compound, space group, case, functional, result, experiment
tetragonal iron palladium (FePd), #141, -0.5% biaxial strain parallel to (001), DFT (r2SCAN), lattice parameter along the a axis 3.740 Å; unit-cell parameter c 7.842 Å; ρ 9.824 g/cm³; mean nearest-neighbor separation 2.645 Å; minimum first-shell coordination distance d_min of Fe 2.645 Å; distance from iron to the furthest atom in its first coordination sphere 2.709 Å, -
monoclinic AgGaInMg, #8, -, DFT (r2SCAN), volume per atom 21 Å³/atom, -
C15 LaPt2, Fd-3m, -, PBEsol+SOC, calculated VBM–CBM gap 0.0 eV, "band gap = 0 eV (a metal, no gap)"
trigonal AlCsF6Zn, #149, -, HSE06+BSE, Eb (lowest direct exciton) 2.369 eV; lowest bright exciton energy 6.301 eV; refractive index n at 589 nm with electron-hole interaction 1.458, -